Q: What does rev-vdW-DF2 give for Cr$_2$PI [No. 156]?
A: The formation energy is 0.13 eV/atom.

Task: estimate the PET-MAD-S 1.6 (machine-learned potential) result for GaAl$_3$B$_2$N$_6$ [No. 156].
Answer: mean atomic volume 9.1 Å^3/atom

Q: What does GW (G₀W₀@PBE) give for lonsdaleite Si?
A: The calculated VBM–CBM gap is 0.93 eV.
Experimentally, it has a band gap of 1.2 eV (4-layer polytype, optical transmission).

Q: What does LDA give for Ga2B2N3Sb [Pmm2]?
A: The mean atomic volume is 14.4 Å^3/atom.